First-principles data

With r²SCAN+rVV10, we obtain for BaAs2P (space group C2/m) an enthalpy of formation of -0.80 eV per atom. Calculations on Y2SrSi3O10 (space group P-1) with r²SCAN+rVV10 yield an enthalpy of formation of -3.49 eV per atom. Calculations on TaHfSe (space group P4/nmm) (spin-orbit: if heavy) with the bands' velocities (r²SCAN, with PBEsol's spin-orbit correction) yield an unscreened free-carrier plasma energy (r2SCAN meta-GGA, any SOC correction included) of 3.27 eV. With r²SCAN+rVV10, we obtain for GdTlK2I6 (space group R3) an enthalpy of formation of -1.43 eV per atom. Calculations on Ca6HfS8 (space group Fm-3m) with r2SCAN meta-GGA yield a lattice thermal conductivity κa at 300 K from r2SCAN BTE calculations of 5.46 W/m-K, a lattice contribution to the thermal conductivity along b at 300 K (Boltzmann transport, r2SCAN meta-GGA) of 5.46 W/m-K, a κL along c at 300 K (r2SCAN-BTE) of 5.46 W/m-K, a phonon mean free path at 50% cumulative lattice thermal conductivity at 300 K (BTE, r2SCAN) of 26.5 nm, a lattice contribution to the thermal conductivity at 300 K (directional average, single isotope per element, r2SCAN + BTE) of 5.56 W/m-K and a four-phonon contribution to the total scattering rate of heat-carrying phonons at 300 K (BTE, r2SCAN) of 6.3 %. Calculations on Ga3InN4 (space group P-43m) with HSE06 hybrid DFT yield a calculated VBM–CBM gap of 2.16 eV. In the lab, In0.25Ga0.75N (alloy, wurtzite, P63mc) shows a band gap of 2.71 eV (film, spectroscopic ellipsometry). With Meep, on r²SCAN, we obtain for ZrSc3N4 (space group Cmmm) an extinction ratio of the wire grid at 248 nm of 27.5 dB and a wire-grid polarizer transmittance at 248 nm of 47 %. Calculations on the (0001) surface of TlLaSe2 (space group R-3m) with r2SCAN meta-GGA yield a valence band maximum below the vacuum level of 4.61 eV.